Calculations on a two-dimensional crystal of ordered W₀.₅Mo₀.₅S₂ (uniaxial strain ε_xx = -1%, x ∥ shortest lattice vector) with LAK yield an IP of 6.0 eV.
With DFT (PBEsol), we obtain for trigonal CdCuO₂ (P3m1) (under uniaxial strain of +1.6% in the [0001] direction) a degree of spin polarisation around E_F of -29.88 %, a strain-induced change in total energy of 1.168 meV/atom and an applied uniaxial stress (σ > 0 for tension) of 1.643 GPa.
With PBEsol+U, we obtain for geikielite (magnesium metatitanate) (R3̄) a computed band-gap energy of 3.9 eV. Measurements on it find a band gap of 3.7 eV (geikielite).
With LAK, we obtain for rhombohedral CGe₄Si₄Sn (R3m) (pressurized to 9 GPa) an atomic volume of 19 Å3/atom.
Calculations on tetragonal MoN₂Ta (P4/mmm) with DFT-LDA (remark: doubtful) yield a density of electronic states g(E) within roughly 0.2 eV on either side of the Fermi level of 0.548 states/eV per atom and a Fermi-surface average of v_F of 6.157 10⁵ m/s.
With DFT (PBEsol), we obtain for rhombohedral C₂SiTa (R3m) a density of electronic states g(E) within roughly 0.2 eV on either side of the Fermi level of 0.386 states/eV per atom, a Fermi-surface average of v_F of 3.735 10⁵ m/s, a direction-averaged ω_p of 3.862 eV, a Drude ħω_p (ab-plane component) of 3.842 eV, a Drude ħω_p (c-axis component) of 3.901 eV and an orientationally averaged ρλ figure of merit of 14.74 10⁻¹⁶ Ω m².
With PBE+D3(BJ), we obtain for tetragonal InNbS₄ (I4̄) a formation energy per atom of -0.7 eV/atom.
Calculations on rhombohedral Na₂NbO₆P (R32) with PBE0 yield a computed minimum vertical band gap of 4.710 eV.
Calculations on 4H-tin(IV) sulfide (P6₃mc) with PBE+D3(BJ) yield an atomic volume of 23 Å3/atom.
Calculations on a two-dimensional crystal of GaN (gallium(III) nitride) with HSE06 hybrid DFT yield an EA of 2.5 eV.
With optB88-vdW, we obtain for tetragonal TaP (tantalum phosphide) (I4₁md) a bulk modulus of 201 GPa. As measured, it has a bulk modulus of 225 GPa (synchrotron XRD in a diamond anvil cell).
Calculations on monoclinic ordered In₀.₄Ga₀.₂Al₀.₄Sb (Cm) ((001) plane strained biaxially by -1.5%) with PET-MAD-S 1.6 (machine-learned potential) yield a strain-induced change in total energy of 3.288 meV/atom and a half-trace of the in-plane stress tensor (compression negative) of -1.159 GPa.
With PET-OMat-S (machine-learned potential), we obtain for hexagonal Co₃Pd (P6̄m2) a bulk modulus of 179 GPa.
Calculations on cubic CoO₆Pb₂Te (Fm3̄m) ((001) plane strained biaxially by +3%) with DFT (PBE) (remark: not the ground state) yield a density of electronic states g(E) within roughly 0.2 eV on either side of the Fermi level of 0.533 states/eV per atom, a degree of spin polarisation around E_F of -99.14 %, a max. atomic spin moment m_s of 2.536 μ_B, a strain-induced change in total energy of 4.956 meV/atom and a half-trace of the in-plane stress tensor (compression negative) of 2.934 GPa. In experiments on unstrained CoO6Pb2Te (monoclinic ordered double perovskite, P21/c), the ordered moment is 2.43 μB (for Co, 5 K, neutron powder diffraction).
Calculations on hexagonal rubidium antimonide (under uniaxial strain of -4.5% in the [11̄00] direction) with revPBE+D3 yield a strain-induced change in total energy of 4.915 meV/atom and an applied uniaxial stress (σ > 0 for tension) of -0.712 GPa.
With AM05, we obtain for tetrarooseveltite (bismuth(III) arsenate) a directionally averaged hole effective mass (harmonic mean) of 0.993 m_e.
With PET-OMat-S (machine-learned potential), we obtain for PtAs2 (C2/c) an atomic volume of 21 Å3/atom. When PtAs2 (Pa-3) is measured, the volume is 17.70 Å³/atom (diffraction).
With DFT (PBEsol), we obtain for rock-salt cesium chloride (remark: without LO-TO splitting) a highest optical phonon frequency at Γ of 98 cm-1. In the lab, CsCl (Pm-3m) shows a highest zone-centre phonon of 101 cm⁻¹ (film, far-infrared transmission).
With DFT (PBEsol), we obtain for monoclinic HfLi₂NiS₄ (P2/m) (using the Li₂NiTiS₄ cell parameters) (remark: doubtful) a density of electronic states g(E) within roughly 0.2 eV on either side of the Fermi level of 0.398 states/eV per atom.
Calculations on tetragonal Ba₄O₁₅PbSn₅ (P4/mmm) (+4.5% [100]/[001] shear strain) with r2SCAN meta-GGA yield a computed band-gap energy of 1.6 eV.
With DFT (PBEsol), we obtain for orthorhombic NiSi (nickel monosilicide) (Pmmn) (under uniaxial strain of +1.2% in the [010] direction) an atomic volume of 11 Å3/atom. Measurements on unstrained NiSi (Pnma) find a volume of 12.09 Å³/atom (diffraction).
Calculations on orthorhombic AgCoGe₂ (Pmn2₁) with r2SCAN meta-GGA yield a formation energy per atom of 0.2 eV/atom.
With DFT (PBE), we obtain for fcc cobalt (remark: doubtful) a Hill-averaged Poisson ratio of 0.293 and a polycrystalline longitudinal sound velocity of 6.202 km/s. Measurements on it find a Poisson's ratio of 0.337 (β (fcc), 298 K). Measurements on Co (P63/mmc) find a longitudinal speed of sound of 5.73 km/s (298 K).
Calculations on monoclinic Al₃CoNi₂ (C2/m) with LAK (remark: doubtful: it includes the strain energy of another functional's geometry) yield an E − E(P21/m ordering) of 13.69 meV/atom.